{"formula": "(001)-oriented Al8GeO14 surface", "sg": "Pmc21, No. 26", "xc": "r²SCAN", "remark": "may be polar", "surface energy [J/m2]": 1.35}
{"formula": "Ga3Se4", "sg": "Fd-3m, No. 227", "xc": "r²SCAN", "formation energy [eV/atom]": -0.50}
{"formula": "Ga2InN3", "sg": "Cmc21, No. 36", "xc": "r2SCAN+rVV10", "bulk modulus [GPa]": 180}
{"formula": "SrHf4N6", "sg": "Cmcm", "xc": "r2SCAN+rVV10", "volume [Å³/atom]": 12.9}
{"formula": "Pd4Gd3", "sg": "R-3, No. 148", "xc": "r²SCAN", "shear modulus [GPa]": 23, "Young's modulus [GPa]": 65}
{"formula": "Y3SbSe2", "sg": "Immm, No. 71", "xc": "r²SCAN", "shear modulus [GPa]": 41, "Young's modulus [GPa]": 104}
{"formula": "Cd2MgS3", "sg": "Imm2, No. 44", "xc": "perturbation theory (r2SCAN)", "electronic permittivity, as AMSET was given it": 4.8}
{"formula": "Ho2C2Te", "sg": "C2/c, No. 15", "xc": "Boltzmann equation in r2SCAN", "share of the lattice thermal conductivity that is tunnelling between modes at 300 K by the Boltzmann equation in r2SCAN [%]": 6.00, "mean width of the phonons, as a share of their frequency, in r2SCAN at 300 K [%]": 2.7}
{"formula": "SO2F2", "sg": "P41212, No. 92", "xc": "HSE", "theoretical band gap [eV]": 8.37}
{"formula": "RbDyO2", "sg": "R-3m", "case": "(10-14) surface", "xc": "r²SCAN", "remark": "4f levels left out", "ionization potential [eV]": 3.73}
{"formula": "Sc2Mg2Ag", "sg": "I4/mmm", "xc": "r²SCAN", "bulk modulus [GPa]": 57}
{"formula": "Mn2W3", "sg": "P4/mmm, No. 123", "case": "double counting: fixed, bands: r2scan, kelvin: 600", "xc": "r2SCAN+DMFT at 600 K with a fixed double counting", "remark": "with mostly assumed scattering", "paramagnet's electronic thermal conductivity at 600 K by DMFT [W/(m K)]": 45.6}
{"formula": "Ir3Zr2Hf", "sg": "Cmcm, No. 63", "xc": "r²SCAN", "density [g/cm³]": 14.38, "energy above competing phases [meV/atom]": 56, "cohesive energy [eV/atom]": 7.48, "states at Fermi level [per eV per atom]": 0.59}
{"formula": "ZrK2Ge2O7", "sg": "C2/c, No. 15", "xc": "r²SCAN", "volume [Å³/atom]": 14.5, "measured": "volume = 14.42 Å³/atom (diffraction)"}
{"formula": "W2Ti3O12", "sg": "Pbcn, No. 60", "xc": "r2SCANh", "volume [Å³/atom]": 16.3}
{"formula": "Bi4Ba3Li4", "sg": "Immm, No. 71", "case": "gap: HSE06", "xc": "r2SCAN, with independent particles", "thickness for an optical density of 3 at 193 nm [nm]": 68, "film's refractive index n at 193 nm": 1.05, "film's extinction coefficient k at 193 nm": 1.66}